| crystal | space group | system | theory | result | measured |
|---|---|---|---|---|---|
| BaAl2ZrO6 | P-3m1, trigonal | - | HSE06 | calculated minimum direct band gap 3.993 eV | - |
| Cu2HgBrCl2I | P1, triclinic | under biaxial strain of -0.8% in the (001) plane | r²SCAN+rVV10+SOC | calculated minimum direct band gap 0.616 eV | - |
| Na2AlH5 | P4/mmm, tetragonal | - | PBEsol+D3(BJ) | calculated minimum direct band gap 1.923 eV | - |
| KNa2Sb | Fm-3m | +1.6% biaxial strain in the (001) plane, other dimensions held | HSE06@PBE | calculated minimum direct band gap 1.286 eV | unstrained KNa2Sb (Fm-3m): band gap = 1.0 eV |
| B5P3Sb2 | R3m, rhombohedral | - | r²SCAN+SOC | calculated minimum direct band gap 1.223 eV | - |
| ordered Ga0.5Al0.5As0.75Sb0.25 | Fmm2, orthorhombic | - | r²SCAN0 | calculated minimum direct band gap 2.300 eV | - |
| zincblende aluminum phosphide | F-43m, cubic | under biaxial strain of +0.5% in the (110) plane | OFR2 | calculated minimum direct band gap 3.340 eV | unstrained AlP (F-43m): smallest direct gap = 3.62 eV (experimental value from Madelung's handbook) |
| Cs2SeF2Cl4 | I4/mmm | +0.75% uniaxial strain along [110] | DD-RSH-CAM | calculated minimum direct band gap 5.220 eV | - |
| ordered Cd0.4Zn0.6S0.4Se0.6 | Imm2, orthorhombic | under biaxial strain of +1.5% in the (001) plane | HSE06 | calculated minimum direct band gap 2.039 eV | - |
| ordered Ga0.5Al0.5P0.25Sb0.5As0.25 | C2, monoclinic | - | DD-RSH-CAM+SOC | calculated minimum direct band gap 1.528 eV | - |
| PbBrI | R-3m | at 2 GPa | HISS | calculated minimum direct band gap 2.881 eV | - |
| Th3P4-type zirconium(IV) nitride | - | under biaxial strain of +1% in the (110) plane | HSE06 | calculated minimum direct band gap 1.526 eV; energy difference ΔE with respect to the unstrained lattice 2.687 meV per atom; ⟨σ∥⟩ (tension positive) 3.766 GPa | unstrained Zr3N4 (cubic (c-Zr3N4), I-43d): band gap = 1.6 eV |
| ordered In0.25Al0.75N | Amm2, orthorhombic | under biaxial strain of +3% in the (001) plane | HSE06 | calculated minimum direct band gap 3.143 eV | - |
| cadmium germanium nitride (CdGeN2) | I-42d, tetragonal | - | CAM-B3LYP | calculated minimum direct band gap 5.056 eV | - |
| Zn2ScAl3O8 | R-3m, rhombohedral | in the Zn2ScGa3O8 lattice | SG4 | calculated minimum direct band gap 3.134 eV | - |
| KHI2 | I4/mcm, tetragonal | - | LDA | calculated minimum direct band gap 3.539 eV | - |
| HgTlAs3O6 | R3, rhombohedral | - | r2SCAN | calculated minimum direct band gap 2.489 eV | - |
| ordered Ba0.5Sr0.5Te | P4/mmm, tetragonal | pressurized to 2 GPa | LDA | calculated minimum direct band gap 1.403 eV | - |
| Li6S2Se | I4/mmm, tetragonal | under biaxial strain of -1.5% in the (001) plane | HSE06 | calculated minimum direct band gap 4.403 eV | - |
| Zn4SSe3 | Cm | -1.5% biaxial strain in the (001) plane | PBEsol | calculated minimum direct band gap 1.362 eV | - |
| K2PbSe2O8 | R-3m, rhombohedral | (11-20) in-plane biaxial strain of -2.4%, no out-of-plane cell relaxation | LDA | calculated minimum direct band gap 4.051 eV | - |
| BeCdO2 | I-42d | at 12 GPa | LDA | calculated minimum direct band gap 1.697 eV | - |
| ordered Al1.5Ga0.5O3 | Pc, monoclinic | +1% strain applied along the [010] axis | rSCAN | calculated minimum direct band gap 5.289 eV | Al1.5Ga0.5O3 (alloy, R-3c): band gap = 7.88 eV (film, XPS energy-loss onset) |
| ordered BeSnP1.5As0.5 | C2, monoclinic | under biaxial strain of -2.4% in the (001) plane | HSE06 | calculated minimum direct band gap 1.507 eV | - |
| MgSbO2F | P21/m, monoclinic | -1% strain applied along the [001] axis | HSE06 | calculated minimum direct band gap 4.901 eV | - |
| Ag3SiF7 | Cm | +4.5% biaxial strain in the (100) plane, other dimensions held | HSE06 | calculated minimum direct band gap 3.380 eV | - |
| silver thiophosphate (Ag3PS4) | Pmn21, orthorhombic | under biaxial strain of +1.5% in the (001) plane | vdW-DF3-opt1 | calculated minimum direct band gap 0.911 eV | unstrained Ag3PS4 (Pmn21): optical gap = 2.43 eV (at room temperature, by diffuse reflectance) |
| YGaSe3 | P3m1 | - | PBE0 | calculated minimum direct band gap 1.728 eV | - |
| ordered In0.25Ga0.25Al0.5N | R-3m, rhombohedral | pressurized to 20 GPa | DD-RSH-CAM | calculated minimum direct band gap 5.121 eV | - |
| monoclinic scandia | - | -0.75% strain applied along the [001] axis | r²SCAN+rVV10 | calculated minimum direct band gap 4.327 eV | unstrained Sc2O3 (Ia-3): band gap = 6.0 eV (approximate) |
| K2CdSiS3Te | Cm | on the lattice of Ag2CdSiS3Te | LDA | calculated minimum direct band gap 1.298 eV | - |
| MgCd3STe3 | Pm | - | LAK | calculated minimum direct band gap 1.096 eV | - |